Calculated properties

HSE12s predicts that Ti2Ni (I4/mcm, no. 140) has a mean atomic volume of 14.6 Å^3/atom. Experimentally, Ti2Ni (Fd-3m) has a volume of 14.94 Å³/atom (diffraction).

HISS predicts that Ag2Te2Se (C2/m) has a mean atomic volume of 26.2 Å^3/atom.

GGA-PBEsol predicts that InS (indium monosulfide) (Pnnm, no. 58) (ε_biax = +0.5% in the (001) plane) has a mean atomic volume of 23.2 Å^3/atom. In the lab, unstrained InS (Pnnm) shows a volume of 23.29 Å³/atom (diffraction).

GGA-PBEsol predicts that Al2Ga3N3O3 (Pmm2) has a mean atomic volume of 11.9 Å^3/atom.

PET-OMAD-S (machine-learned potential) predicts that Ti3GaN4 (Pm-3m, no. 221) has a mean atomic volume of 9.4 Å^3/atom.

MACE-MPA-0 (machine-learned potential) gives Y2RuNiZn (Imm2) (+1% biaxial strain in the (001) plane) a mean atomic volume of 19.8 Å^3/atom.

GGA-PBEsol gives La2Y2O4TeSe (Amm2) a mean atomic volume of 19.4 Å^3/atom.

HSE gives RuPSe (P21/c, no. 14) (pressure: 12 GPa) a mean atomic volume of 15.1 Å^3/atom.

r²SCAN gives CdTiSO6 (P312, no. 149) a mean atomic volume of 10.8 Å^3/atom.

HSE predicts that KNaSn2Bi2 (P4mm, no. 99) has a mean atomic volume of 37.6 Å^3/atom.

GGA-PBEsol gives Pt2SiGe3 (P3m1, no. 156) a mean atomic volume of 21.3 Å^3/atom.

PET-OMAD-S (machine-learned potential) gives InSn7 (I-42m) a mean atomic volume of 26.7 Å^3/atom.

MEAM (force field) gives Fe3Al (Fm-3m) (+2% biaxial strain in the (001) plane) a mean atomic volume of 12.2 Å^3/atom.

GGA-PBEsol gives IrGe (P213, no. 198) a mean atomic volume of 14.4 Å^3/atom. In experiments on IrGe (Pnma), the volume is 15.37 Å³/atom (diffraction).

PET-OMAD-S (machine-learned potential) predicts that Au2AgSn2 (P-3m1, no. 164) has a mean atomic volume of 21.8 Å^3/atom.

LDA gives SrCuGe (P63/mmc) a mean atomic volume of 22.1 Å^3/atom.